Simulation summary

GeZrO$_4$ (space group P2$_1$/m), +1% uniaxial strain along [010]
functional: DFT (PBEsol)
remark: doubtful
m$_h$* (harmonic average over directions): 2.850 m_0

GeSiCSn (space group P3m1), +2.4% biaxial strain in the (0001) plane, other dimensions held
functional: DFT (PBEsol)
remark: doubtful: it includes the strain energy of another functional's geometry
energy relative to the unstrained structure: 31.63 meV per atom

Ga$_2$CoFe (space group P2$_1$)
functional: DFT-LDA
remark: doubtful: it includes the strain energy of another functional's geometry
formation energy per atom: -0.18 eV atom⁻¹

CaCdF4 (space group R-3m)
functional: rSCAN
computed minimum direct band gap: 5.215 eV

FeMnP$_2$Se$_6$, nanosheet, on the lattice of MnFeP2S6
functional: DFT (PBEsol)
maximum local spin moment: 3.887 μ_B

SiSe2 (space group P3121), -1% biaxial strain in the (0001) plane
functional: PBE0
computed minimum direct band gap: 3.101 eV

ordered Mg$_{0.5}$Cd$_{0.5}$Te (space group I$\bar{4}$2d), +2% uniaxial strain along [001]
functional: PBE0
computed energy band gap: 2.99 eV

TaSbO$_5$ (space group I4mm), at 1.5 GPa
functional: DFT (PBE)
a-axis length: 5.314 Å
unit-cell parameter c: 9.209 Å
calculated density: 4.888 g/cm3
average nearest-neighbor distance ⟨d$_{NN}$⟩: 1.901 Å
smallest first-neighbour distance of tantalum: 1.860 Å
largest Ta–ligand distance in the first coordination shell: 1.930 Å

2H-SiC (space group P6$_3$mc), started as wurtzite
functional: DFT-LDA
remark: doubtful: it includes the strain energy of another functional's geometry
energy per atom referenced to the R3m structure: 3.43 meV per atom

HfGeSi2O8 (space group I-4)
functional: DFT (PBEsol)
computed energy band gap: 2.44 eV

SrBaOS (space group P4/mmm)
functional: DFT (PBE)
volume per atom: 25.7 Å^3/atom

ordered Cs$_{1.5}$Na$_{1.5}$OBr (space group Fmmm)
functional: SevenNet-0+D3(BJ) (machine-learned potential)
remark: without LO-TO splitting
ω$_{max}$(Γ): 371 cm⁻¹

NiSi (space group F-43m)
functional: MACE-MPA-0 (machine-learned potential)
volume per atom: 17.1 Å^3/atom
measured: NiSi (Pnma): volume = 12.15 Å³/atom (diffraction)

NbMo$_3$N$_4$ (space group Cmmm)
functional: DFT (PBE)
average DOS within approximately ±0.2 eV of the Fermi level: 0.620 states/eV per atom

ordered Ge$_{0.125}$Si$_{0.875}$ (space group P$\bar{4}$3m)
functional: HSE06 hybrid DFT
computed energy band gap: 0.99 eV

FeBi$_2$ScO$_6$ (space group R3), +0.75% uniaxial strain along [0001]
functional: optB88-vdW
remark: not the ground state
maximum local spin moment: 3.928 μ_B

HfRuN2 (space group P4/mmm)
functional: HSE06 hybrid DFT
computed energy band gap: 0.00 eV

ordered SrZr$_{0.5}$Ti$_{0.5}$O$_3$ (space group P4/mbm)
functional: MACE-MPA-0 (machine-learned potential)
maximum phonon frequency at Γ (simulation cell): 794.7 cm⁻¹
energy relative to the I4/m ordering: -0.473 meV per atom

BPO$_4$ (space group I222)
functional: PBEsol+D3
remark: doubtful: it includes the strain energy of another functional's geometry
formation energy per atom: -2.07 eV atom⁻¹

Hf2Ge (space group I4/mcm), +1% biaxial strain in the (001) plane
functional: RPBE
average DOS within approximately ±0.2 eV of the Fermi level: 0.390 states/eV per atom

LuLaO$_3$ (space group P6$_3$/mmc)
functional: DFT (PBEsol)
elastic constant C$_{13}$: 90.08 GPa
elastic constant C$_{33}$: 197.8 GPa
elastic constant C$_{44}$: 65.65 GPa
Poisson's ratio (Voigt–Reuss–Hill average): 0.312
polycrystalline longitudinal sound velocity: 5.387 km/s
transverse acoustic velocity v$_T$ in polycrystalline form: 2.816 km/s

Pd$_2$Co$_5$Ni (space group P3m1), -1.5% biaxial strain in the (0001) plane
functional: r2SCAN meta-GGA
average DOS within approximately ±0.2 eV of the Fermi level: 0.766 states/eV per atom
spin polarization near the Fermi level: -60.65 %
maximum local spin moment: 2.003 μ_B

ordered W$_{0.5}$Mo$_{0.5}$N (space group P$\bar{3}$m1), +3% uniaxial strain along [0001]
functional: PW91
average DOS within approximately ±0.2 eV of the Fermi level: 0.490 states/eV per atom
average band velocity magnitude at E$_F$: 6.893 10⁵ m/s

AlGaO3 (space group R3c), +2.4% biaxial strain in the (0001) plane
functional: DFT-LDA
a-axis length: 4.967 Å
unit-cell parameter c: 12.89 Å
calculated density: 5.234 g/cm3
average nearest-neighbor distance ⟨d$_{NN}$⟩: 1.898 Å
smallest first-neighbour distance of gallium: 1.927 Å
largest Ga–ligand distance in the first coordination shell: 2.094 Å